DFT results

crystal	symmetry	case	theory	remark	computed lowest direct band-gap energy E_dir [eV]	measured
K2Na2HgAs2	R-3m	(11-20) surface, 13.3 Å film	HISS	-	1.199	-
(112̄0)-oriented CuLaMgP₂ surface	P3m1	4.1 Å thin film	GW (G₀W₀@r²SCAN)	-	2.491	-
(001)-oriented TlK₂Cl₃ surface	Immm	6.7 Å thin film	r²SCAN+D3(BJ)-ATM	-	4.112	-
LaS2	Pnma	(100) surface, 4.0 Å film	HSE06	doubtful: the cells may differ in a second way, such as a distortion that only some of them made, so their differences needn't come from the stated change	4.003	-
Ca2RuH6	Fm-3m	(111) surface, 12.3 Å film	r2SCAN	-	2.838	-
(112̄0)-oriented Pb₂CaTe₃ surface	P3̄m1	11.3 Å thin film	HISS	-	1.391	-
(110)-oriented zinc-blende BeO surface	-	10.8 Å thin film	PBEsol	-	5.841	bulk BeO (wurtzite, P63mc): band gap = 10.6 eV
(110)-oriented TaRb₃Se₂Po₂ surface	Fmm2	21.2 Å thin film	HSE12	-	2.447	-
LaScO3	P-6m2	(11-20) surface, 17.8 Å film	HSE06	-	2.648	bulk LaScO3 (Pnma): band gap = 6.0 eV (onset of optical conductivity)
(110)-oriented MgCaF₄ surface	C2/c	9.6 Å thin film	HISS	-	8.895	-
HgCu₂GeS₂Te₂	Fmm2	-	HSE06	doubtful	0.479	-
Hf₂N₂O	P2₁/m	-	PBEsol	-	1.669	-
(112̄0)-oriented ordered In₀.₅Al₀.₅As₀.₅Sb₀.₅ surface	R3m	4.3 Å thin film	LDA	-	1.601	-
Zr2Se3Te	C2/m	sheet, 2 layers	r²SCAN+D3(BJ)	-	0.281	-
Zn₂CdS₃	P31m	-	HSE06	-	2.769	-
ordered GeS₀.₂₅Se₀.₇₅	Cmc2₁	two-dimensional crystal, 2L	rev-vdW-DF2	-	1.148	-
(001)-oriented FeSeS surface	P2₁3	8.3 Å thin film	r²SCAN+rVV10	-	0.794	-
KLiCu2Cl4	I222	-	HSE06	-	4.544	-
Pb2Sn2S3Se	R-3m	(10-10) surface, 4.8 Å film	HISS	-	0.953	-
(100)-oriented ordered CdS₀.₄Se₀.₆ surface	C2	4.7 Å thin film	LDA	-	1.612	-
(010)-oriented ordered Cd₀.₄Zn₀.₆S surface	Cm	7.8 Å thin film	HSE06	-	3.123	-
ordered Mg₀.₅Zn₀.₅Te	Pna2₁	-	PBEsol	-	1.816	-
(112̄0)-oriented CuGeAsS surface	R3m	9.6 Å thin film	PBEsol	doubtful: the gap is so narrow that the bands may be crossed or inverted	0.289	-
(001)-oriented CdK₂GeSe₄ surface	I4̄2m	13.6 Å thin film	PBEsol	doubtful: the gap is so narrow that the bands may be crossed or inverted	0.084	-
SiGe	P4122	-	HISS	-	1.202	-
GaAgOS	P2₁/c	-	revTPSS	-	0.850	-
Fr5Br4I	Immm	(100) surface, 5.2 Å film	HSEsol	-	4.415	-
(101̄0)-oriented Be₃N₂ surface	P6₃/mmc	9.8 Å thin film	HSE06	-	4.062	Be3N2 (Ia-3): band gap = 3.8 eV (film, ellipsometry)
ordered Cd₀.₇₅Hg₀.₂₅Te	P3m1	-	HSE06	-	0.933	Cd0.75Hg0.25Te (alloy, F-43m): optical gap = 1.03 eV (film, electrodeposited, annealed at 300 C, optical absorption)
(112̄0)-oriented ScNaS₂ surface	R3̄m	3.7 Å thin film	r²SCAN+rVV10	-	3.287	-
(100)-oriented GaCuSr₂O₃S surface	P4/nmm	9.6 Å thin film	r2SCAN	-	0.339	bulk GaCuSr2O3S (P4/nmm): band gap = 2.43 eV (powder, diffuse reflectance)
(112̄0)-oriented ordered Mg₀.₄Hg₀.₂Zn₀.₄Se surface	R3m	6.2 Å thin film	HSE06	-	2.614	-